Computed values

SevenNet-l3i5+D3(BJ) (machine-learned potential) predicts that triclinic LiCsTeBr$_{5}$Cl [P1, No. 1] has an atomic volume of 36.8 Å³/atom. MACE-MPA-0 (machine-learned potential) gives monoclinic BiCaO$_{2}$Cl [P2$_{1}$/m, No. 11] an atomic volume of 20.5 Å³/atom. PBEsol gives orthorhombic AuLuBaTe$_{3}$ [Cmcm, No. 63] an atomic volume of 30.0 Å³/atom. r²SCAN gives orthorhombic Mg$_{4}$SiGeO$_{8}$ [Pmc2$_{1}$, No. 26] an atomic volume of 10.6 Å³/atom. HSE06 predicts that LiGaSe2 [P-4m2] has an atomic volume of 23.1 Å³/atom. As measured, LiGaSe2 (Pna21) has a volume of 22.98 Å³/atom (diffraction). r²SCAN gives tetragonal AgKSe [P4/nmm, No. 129] an atomic volume of 25.9 Å³/atom. Experiment gives it a volume of 25.84 Å³/atom (diffraction). MACE-MPA-0 (machine-learned potential) predicts that orthorhombic PdBaSb$_{2}$ [Cmcm, No. 63] has an atomic volume of 29.0 Å³/atom. r²SCAN+D3(BJ) predicts that monoclinic Te$_{4}$O$_{4}$SeS$_{3}$ [Cm, No. 8] has an atomic volume of 19.2 Å³/atom. PET-MAD-S 1.6 (machine-learned potential) predicts that cubic Po$_{3}$Se [Im$\bar{3}$m, No. 229] has an atomic volume of 33.3 Å³/atom. SevenNet-0 (machine-learned potential) gives CdHg2Zn2Te5 [R3m] an atomic volume of 33.7 Å³/atom. HSE06 gives tetragonal NbK$_{2}$FrO$_{4}$ [I$\bar{4}$2m, No. 121] an atomic volume of 22.3 Å³/atom. PBEsol gives hexagonal Ru$_{3}$Mo [P6$_{3}$/mmc, No. 194] an atomic volume of 13.8 Å³/atom. HSE06 predicts that orthorhombic IrSbS [Pca2$_{1}$, No. 29] has an atomic volume of 18.3 Å³/atom. Measurements on it find a volume of 18.23 Å³/atom (diffraction). PBEsol gives monoclinic FeTlSe$_{2}$ [C2/m, No. 12] (remark: not the ground state; doubtful) an atomic volume of 22.9 Å³/atom. As measured, it has a volume of 25.75 Å³/atom (diffraction). r²SCAN predicts that tetragonal Co$_{2}$SrN$_{2}$ [I4/mcm, No. 140] has an atomic volume of 15.0 Å³/atom. PET-OMat-S+D3(BJ) (machine-learned potential) predicts that rhombohedral Mn$_{2}$NiCoCa$_{6}$O$_{12}$ [R32, No. 155] (remark: not the ground state) has an atomic volume of 11.6 Å³/atom. r²SCAN predicts that monoclinic GaFe$_{2}$Y$_{2}$ [P2/m, No. 10] has an atomic volume of 19.2 Å³/atom. MACE-MPA-0 (machine-learned potential) predicts that tetragonal Nb$_{5}$Te$_{4}$ [I4/m, No. 87] has an atomic volume of 21.7 Å³/atom. In experiments on it, the volume is 21.63 Å³/atom (diffraction). AM05 predicts that monoclinic Au$_{3}$Rb$_{2}$CsAs$_{2}$ [C2/m, No. 12] has an atomic volume of 30.8 Å³/atom. r²SCAN gives orthorhombic Y$_{8}$O$_{3}$N [C222, No. 21] an atomic volume of 20.3 Å³/atom. PBEsol gives rhombohedral SrBaSbCl [R3m, No. 160] an atomic volume of 35.7 Å³/atom. r²SCAN predicts that CuCdTi4 [No. 65] has an atomic volume of 16.7 Å³/atom. PET-OMat-S (machine-learned potential) predicts that orthorhombic GaFe$_{4}$W$_{3}$ [Pmmm, No. 47] has an atomic volume of 13.2 Å³/atom. HSE06 predicts that Pb2MgGeSe2S2 [C2] has an atomic volume of 24.2 Å³/atom. r²SCAN predicts that monoclinic Ti$_{3}$Pb$_{2}$O$_{8}$ [C2/m, No. 12] has an atomic volume of 13.9 Å³/atom. SevenNet-0 (machine-learned potential) gives orthorhombic TeSO$_{4}$ [Ima2, No. 46] an atomic volume of 15.9 Å³/atom. PET-OMAD-S (machine-learned potential) predicts that hexagonal InPdTi [P6$_{3}$/mmc, No. 194] has an atomic volume of 16.8 Å³/atom. r²SCAN predicts that Co2Cu5 [R-3m] has an atomic volume of 11.2 Å³/atom. MACE-MPA-0 (machine-learned potential) predicts that Ti2FePtSb2 [I-42d] has an atomic volume of 18.1 Å³/atom. MACE-MPA-0 (machine-learned potential) gives tetragonal ordered Mn$_{3}$Si$_{0.5}$Ge$_{0.5}$ [P4/mmm, No. 123] an atomic volume of 11.4 Å³/atom. r²SCAN predicts that tetragonal Zn$_{4}$Pd$_{3}$Ir [P4/mmm, No. 123] has an atomic volume of 13.9 Å³/atom. PBEsol predicts that Cd4Zn3HgSe4Te4 [Cm] has an atomic volume of 28.9 Å³/atom.